Computed values

Calculations on CSe2 (space group Pbcn) with r2SCAN+rVV10 yield a volume per atom of 29.0 Å³ per atom.
With r2SCAN, we obtain for PdNi3GeSi3 (space group R3) (-1% uniaxial strain along [11-20]) a volume per atom of 12.3 Å³ per atom.
Calculations on HfTi2PdNi3As4 (space group Pm) with PBEsol yield a volume per atom of 15.2 Å³ per atom.
Calculations on Pb3STeSe (space group C2/m) with HSE06 yield a volume per atom of 30.1 Å³ per atom.
Calculations on RbMnSb (space group P4/nmm) with LDA yield a volume per atom of 27.6 Å³ per atom. Experimentally, it has a volume of 31.60 Å³/atom (diffraction).
Calculations on Ta2O5 (space group C2/m) (+2.4% uniaxial strain along [001]) with PBEsol yield a volume per atom of 18.2 Å³ per atom. Experimentally, unstrained Ta2O5 (Pmmm) has a volume of 12.73 Å³/atom (diffraction).
With PBEsol, we obtain for Ta3NbFe4Co4Ga4 (space group P-43m) a volume per atom of 12.6 Å³ per atom.
With r2SCAN, we obtain for NbNi2 (space group P63/mmc) (-3% biaxial strain in the (0001) plane) a volume per atom of 12.2 Å³ per atom.
Calculations on NaMgSbCl6 (space group P312) with BLYP yield a volume per atom of 27.4 Å³ per atom.
With PBEsol, we obtain for CuGaO2 (space group Fdd2) a volume per atom of 11.7 Å³ per atom. Measurements on CuGaO2 (R-3m) find a volume of 11.32 Å³/atom (diffraction).
Calculations on Hg4Cu3 (space group I4/mmm) with HISS (remark: doubtful: it relaxed to a cell whose proportions differ from the given one's by over 8%) yield a volume per atom of 17.4 Å³ per atom.
With MACE-MPA-0 (machine-learned potential), we obtain for BaCaTi2O6 (space group Amm2) (+1.5% biaxial strain in the (010) plane) a volume per atom of 13.0 Å³ per atom.
Calculations on VSe (space group Cmcm) with SevenNet-0 (machine-learned potential) (remark: doubtful: it relaxed to a cell whose proportions differ from the given one's by over 8%) yield a volume per atom of 17.7 Å³ per atom. Experimentally, VSe (P63/mmc) has a volume of 16.59 Å³/atom (diffraction).
With r2SCAN, we obtain for Co2Ni2GeSi (space group P4mm) (remark: doubtful) a volume per atom of 11.6 Å³ per atom.
With r2SCAN, we obtain for SrAl2HfO6 (space group R32) a volume per atom of 10.2 Å³ per atom.
With HSE06, we obtain for BeMg7S6Se2 (space group P3m1) a volume per atom of 22.4 Å³ per atom.
With PBEsol, we obtain for CaNi2Sb2 (space group P4/nmm) a volume per atom of 19.3 Å³ per atom.
With PET-OMat-S+D3(BJ) (machine-learned potential), we obtain for α-CF4 (space group C2/c) a volume per atom of 13.8 Å³ per atom. Experimentally, it has a volume of 13.32 Å³/atom (diffraction).
Calculations on B2 MnPd (+2.4% biaxial strain in the (001) plane) with r2SCAN (remark: not the ground state) yield a volume per atom of 15.1 Å³ per atom. When unstrained MnPd (Pm-3m) is measured, the volume is 15.63 Å³/atom (diffraction).
Calculations on Ta4Nb5 (space group P-3m1) with SevenNet-0 (machine-learned potential) yield a volume per atom of 18.3 Å³ per atom.
With r2SCAN, we obtain for 4H-ZnS (-3% uniaxial strain along [1-100]) a volume per atom of 19.3 Å³ per atom. Measurements on unstrained ZnS (4-layer polytype, P63mc) find a volume of 19.81 Å³/atom (diffraction).
With vdW-DF2, we obtain for A15 Zr3Au (space group Pm-3n) a volume per atom of 22.5 Å³ per atom. When it is measured, the volume is 20.64 Å³/atom (diffraction).
With HISS+SOC, we obtain for W2B (space group I4/mcm) (at 6 GPa) a volume per atom of 11.9 Å³ per atom. When W2B (I4/mcm) at ambient pressure is measured, the volume is 12.26 Å³/atom (diffraction).
With rVV10, we obtain for C4H9PO4Se (space group Pc) a volume per atom of 11.2 Å³ per atom.